Simulation summary

Rb2PbCuBr6 in C2/c / r2SCAN+rVV10 / E_f: -1.20 eV atom⁻¹
KBaHgBi in No. 216 / r2SCAN / E_f: -0.76 eV atom⁻¹
FeCrF6 in No. 148 / r2SCAN+U / E_f: -2.84 eV atom⁻¹
ZnAl2Sb2Te in No. 8 / HSEsol / E_f: -0.31 eV atom⁻¹
Fe4Co5Ge3 in No. 47 / r2SCAN / E_f: -0.12 eV atom⁻¹
LaPd3Al2 in P6mm / r2SCAN / E_f: -0.91 eV atom⁻¹
TlAgF4 in I4/mcm / r2SCAN / E_f: -1.73 eV atom⁻¹
Ba2MgZn3Bi4 in No. 115 / PBE / E_f: -0.43 eV atom⁻¹
Lu2Ag in No. 139 / r2SCAN / E_f: -0.16 eV atom⁻¹
Ag2PbWO6 in No. 146 / r2SCAN / E_f: -1.21 eV atom⁻¹
zeta-V4C3 / PBE / E_f: -0.49 eV atom⁻¹
Ta3I7 in No. 205, treated as non-magnetic / rev-vdW-DF2 / E_f: -0.41 eV atom⁻¹
HfWB4 in No. 71 / r2SCAN / E_f: -0.59 eV atom⁻¹
Pt4TeSe3 in No. 111 / r2SCAN / E_f: -0.34 eV atom⁻¹
AgGaI4 in No. 112 / r2SCAN+rVV10 / E_f: -0.46 eV atom⁻¹
AgCuIBr in No. 160 / r2SCAN+rVV10 / E_f: -0.29 eV atom⁻¹
Cs2Fe2O3Se in No. 187 / r2SCAN / E_f: -1.58 eV atom⁻¹
Cr2F9 in No. 1 / r2SCAN+U / E_f: -2.40 eV atom⁻¹
BaTaS3 in No. 194 / PBE / E_f: -1.52 eV atom⁻¹
YBr in No. 166 / r2SCAN+D4 / E_f: -1.47 eV atom⁻¹
MnGeO2 in No. 15 / r2SCAN+U / E_f: -1.53 eV atom⁻¹
GdO(OH) in P21/m / PBE / E_f: -2.58 eV atom⁻¹
Sr2TaN3 in No. 36 / r2SCAN / E_f: -1.36 eV atom⁻¹
HfNiGa in No. 62 / r2SCAN / E_f: -0.62 eV atom⁻¹
Lu2Pd2Tl in No. 127 / r2SCAN / E_f: -0.81 eV atom⁻¹
AgBaF6 in C2/m / r2SCAN / E_f: -2.25 eV atom⁻¹
K2NaScCl6 in No. 225 / r2SCAN+rVV10 / E_f: -2.37 eV atom⁻¹
NbCo2Al5 in No. 139 / r2SCAN / E_f: -0.49 eV atom⁻¹
Mg2NiH4 in No. 15 / r2SCAN / E_f: -0.30 eV atom⁻¹
NiP2 in No. 62 / PBE / E_f: -0.35 eV atom⁻¹; vs measured: NiP2 (C2/c): formation enthalpy = -129 kJ/mol (powder, thermochemical tables)
Li3FeN2 in No. 8 / r2SCAN / E_f: -0.54 eV atom⁻¹
Hf3Ni4Si4 in Immm / r2SCAN / E_f: -0.87 eV atom⁻¹